Compound & Space group & experiment & Functional & Calculated E_gap [eV] \\
\hline
orthorhombic NiFeB₂ & Amm2 & - & vdW-DF-C09 & 0.00 \\
cubic BaZrO3 & Pm-3m & band gap 5.0 eV (perovskite, powder, optical spectroscopy) & GW (G₀W₀@PBEsol) & 4.77 \\